Calculated properties

* MnSO4 (Cmcm), -1.2% biaxial strain in the (001) plane: HSEsol largest spin moment on one atom 4.626 μB; vs measured: unstrained MnSO4 (orthorhombic, Cmcm): ordered moment = 4.8 μB (for Mn, 4.2 K)
* Zr4PtIn2Ga (P4mm): r2SCAN density of states within about 0.4 eV of the Fermi level 0.679 states/eV per atom, energy relative to the I4/mmm order -15.57 meV/atom
* wolframite-type MoMnO4: r2SCAN (remark: doubtful) shortest distance from Mo to its first shell of neighbours 1.794 Å
* InBiSe2 (R3m), +0.5% uniaxial strain along [1-100]: rVV10 volume 31 Å³/atom
* monoclinic In2S3 (Cc), -1.5% uniaxial strain along [010]: HSE06 computed smallest direct gap 2.739 eV, hole mass (harmonic mean over directions) 1.059 m_e, energy relative to the unstrained cell 0.427 meV/atom, uniaxial stress, positive in tension -0.303 GPa; vs measured: unstrained In2S3 (β, I41/amd): smallest direct gap = 2.03 eV (300 K, optical)
* monoclinic CuIn4O7 (C2/m), at 16 GPa: r²SCAN+SOC density of states within about 0.4 eV of the Fermi level 0.060 states/eV per atom
* tetragonal CO2 (P4_2/mnm), at 2 GPa: LDA (remark: without LO-TO splitting) highest zone-center phonon frequency 2393 cm-1; vs measured: CO2 (alpha-CO2 (cubic), Pa-3): highest zone-centre phonon = 2344 cm⁻¹ (film, 65 K, infrared transmission spectroscopy)
* trigonal In2Ag7 (P-3m1): r2SCAN volume 18 Å³/atom
* orthorhombic ordered Mg0.5Hg0.5Te (Pmn2_1), -0.75% uniaxial strain along [010]: rSCAN computed band gap 0.9 eV
* hexagonal YTeF (P6_3/mmc), +3.6% uniaxial strain along [11-20]: HSE06 computed smallest direct gap 1.762 eV, energy relative to the unstrained cell 6.231 meV/atom, uniaxial stress, positive in tension 2.256 GPa
* tetragonal ordered TiGe0.5Si0.5O4 (I-4): PBEsol (remark: doubtful) mean electron effective mass 3.11 m_e
* tetragonal Mo5Ti3 (P4/mmm): r2SCAN elastic constant C33 301.1 GPa, elastic constant C44 36.61 GPa, Poisson's ratio (Hill average) 0.369, longitudinal speed of sound in a polycrystal 5.717 km/s, transverse speed of sound in a polycrystal 2.606 km/s, elastic Debye temperature 349.3 K